How well do first-principles methods describe RbMoPO5Cl (P4/nmm)?

### Lattice constant c
| source | value | notes |
|---|---|---|
| r2SCAN | 7.514 Å | calculated |
| measured | 7.459 Å | tetragonal, 293 K, single crystal XRD |

### Lattice constant a
| source | value | notes |
|---|---|---|
| r2SCAN | 6.481 Å | calculated |
| measured | 6.459 Å | tetragonal, 293 K, single crystal XRD |

### Néel temperature
| source | value | notes |
|---|---|---|
| r2SCAN+U | 3.9 K | calculated |
| measured | 7.8 K | by heat capacity, on a single crystal |